First-principles data

Calculations on N3 Nb2 Sc1 (space group C2/m) (spin polarization neglected) with DFT-r2SCAN yield a volume per atom of 11.8 Å³ per atom. With r2SCAN+U+rVV10, we obtain for Co1 In1 O5 Te1 (space group P2₁) a volume per atom of 11.8 Å³ per atom. Calculations on Al1 Co1 Ge1 Mg1 O6 (space group R-3) with DFT-r2SCAN yield a volume per atom of 9.0 Å³ per atom. Calculations on Ru2Ag3As5 (space group Cmc21) with r2SCAN+rVV10 yield a volume per atom of 17.2 Å³ per atom. With r2SCAN+U, we obtain for CuNiPtO4 (space group Imma) a volume per atom of 10.9 Å³ per atom. Calculations on O13 Sb2 Zr4 (space group P1) with DFT-r2SCAN yield a volume per atom of 11.9 Å³ per atom. With r2SCAN+rVV10, we obtain for S6 Te2 (space group P2₁/c) a volume per atom of 28.5 Å³ per atom. Calculations on Al1 Fe1 Li1 Te4 (space group Pc) with DFT-r2SCAN yield a volume per atom of 30.1 Å³ per atom. Calculations on NbIn2Sn (space group P-1) (no spin) with DFT-r2SCAN yield a volume per atom of 23.5 Å³ per atom. With DFT-r2SCAN, we obtain for Mo2 N3 Y1 (space group C2/m) a volume per atom of 12.4 Å³ per atom. Calculations on Ti7Ge (space group Cm) with DFT-r2SCAN yield a volume per atom of 16.6 Å³ per atom. With r2SCAN+rVV10, we obtain for Hg4CdTe5 (space group P3m1) a volume per atom of 34.8 Å³ per atom. Calculations on Bi1 S7 Ta2 (space group P2₁/m) with r2SCAN+rVV10 yield a volume per atom of 21.8 Å³ per atom. With DFT-HSE06, we obtain for manganese(II) orthosilicate (space group Fddd) a volume per atom of 11.3 Å³ per atom. As measured, Mn2SiO4 (Pnma) has a volume of 11.62 Å³/atom (diffraction). Calculations on Cu2 O6 Se1 (space group P-1) with r2SCAN+rVV10 yield a volume per atom of 12.5 Å³ per atom. Calculations on Bi4 Ge1 Hg2 (space group R-3m) with r2SCAN+rVV10 yield a volume per atom of 31.2 Å³ per atom.